When a (1 0 0)-oriented RbGaF4 surface in I-4m2, no. 119 (d_slab = 3.7 Å) is calculated with HSE06@PBE, the calculated smallest direct gap is 6.936 eV.
We ran DFT (PBEsol) on thortveitite-type cadmium pyrovanadate and found that its a is 6.986 Å, its lattice parameter b is 9.056 Å, its lattice parameter c is 5.014 Å, its mass per unit volume is 4.715 g cm⁻³, its mean NN distance is 1.806 Å and its β angle of the conventional unit cell is 103.0 degrees. Experimentally, it has a = 7.088, b = 9.091, c = 4.963 Å (on the paper's own axes).
We ran r²SCAN+D3(BJ) on P_S in 3R-Nb2CS2 (1 of 14 replaced) and found that its electronic density of states near the Fermi level (within about 0.4 eV) is 0.277 states/eV per atom.
When the (110) surface of LaIrP in I41md (4.4 Å film) is calculated with DFT (r2SCAN), the work function Φ is 2.8 eV.
When F_Cl (site 2 of 3) in Li6Cl5Br in P2/m, no. 10 (1 of 10 replaced) is calculated with DFT (PBEsol), the ΔE_sub is -1.5 eV.
We ran vdW-DF-C09 on a two-dimensional structure of WMoSe2Te2 in Cm, no. 8 (thickness 1 layer) and found that its electron affinity (EA) is 3.7 eV.
When TaNbS8 in P422 is calculated with DFT (r2SCAN) (remark: doubtful), the electronic density of states near the Fermi level (within about 0.4 eV) is 0.226 states/eV per atom.
When a (0 0 1)-oriented Ni2Cu3 surface in C2/m, no. 12 (d_slab = 10.6 Å) is calculated with PW91, the electronic density of states near the Fermi level (within about 0.2 eV) is 0.913 states/eV per atom, the DOS spin polarization near E_F is -39.53 % and the maximum spin magnetic moment on a single atom is 0.305 μ_B.
When a (1 0 0)-oriented molybdenum digermanide surface in Pnma, no. 62 (d_slab = 9.5 Å) is calculated with DFT (PBEsol), the surface energy γ is 2.0 J m⁻².
We ran DFT (PBEsol) on CdZnS2 in R3m, no. 160 and found that its calculated largest E_g near the Fermi energy is 1.266 eV and its calculated electronic gap between occupied and empty levels is 1.266 eV.
We ran WC on Al_Si in chalcopyrite magnesium silicon nitride (Al doping level: 25%) and found that its total magnetic moment per cell is 1 μ_B and its maximum spin magnetic moment on a single atom is 0.076 μ_B.
We ran rev-vdW-DF2 on Cr_Mo (next to 3 Se and 3 Te) in MoSeTe in P-6m2, no. 187 (Cr doping level: 25%) (remark: doubtful) and found that its calculated electronic gap between occupied and empty levels is 0.000 eV.
We ran DFT (PBE) on N_i⁰ in TaW2N3 in P-6m2, no. 187 (calculated in a cell of 24 atoms) and found that its greatest distance moved by any host atom is 0.339 Å.
When a (0001)-oriented C40 niobium disilicide surface in P6222, no. 180 (d_slab = 10.9 Å) is calculated with DFT (PBE), the work function Φ is 4.2 eV. In experiments on NbSi2 (P6222), the work function is 4.2 eV.
When Li6CdTl5 in P3m1, no. 156 is calculated with DFT (PBEsol), the electronic density of states near the Fermi level (within about 0.4 eV) is 0.348 states/eV per atom.
When Ga_Si (site 1 of 3) in Ti2GeSi3 in C222, no. 21 (Ga doping level: 16.7%) is calculated with DFT-LDA, the electronic density of states near the Fermi level (within about 0.4 eV) is 0.461 states/eV per atom.